Simulation summary

Task: estimate the PBEsol result for SrTe [P63/mmc] (at 6 GPa).
Answer: lowest ω_opt(Γ) (< 0 if imaginary) 97.98 cm^-1

Q: What does PET-OMAD-S (machine-learned potential) give for NiGe [P213]?
A: The volume per atom is 12.6 Å^3/atom.
As measured, NiGe (Pnma) has a volume of 13.40 Å³/atom (diffraction).